Task: estimate the LDA result for orthorhombic TiSi2O6 (No. 21).
Answer: theoretical band gap 4.06 eV

Task: estimate the PBE result for LuZrPtAu3 (Cm) (at 16 GPa).
Answer: distance from Pt to its farthest first-shell neighbor 2.954 Å and volume strain ε_V -9.091 %

Task: estimate the HSE06@PBE result for trigonal ordered GaTe0.5Se0.5 (No. 156) (at 6 gigapascals).
Answer: theoretical E_g^dir 1.106 eV
Measurements on GaTe0.5Se0.5 (alloy, monoclinic, C2/m) find a band gap of 1.8 eV (nanostructure, photoluminescence).

Task: estimate the PBE result for cubic rubidium zirconium selenide Rb4ZrSe4 (No. 215) (under biaxial strain of -2% in the (110) plane) (remark: doubtful).
Answer: hole conductivity effective mass (directional harmonic mean) 4.745 mₑ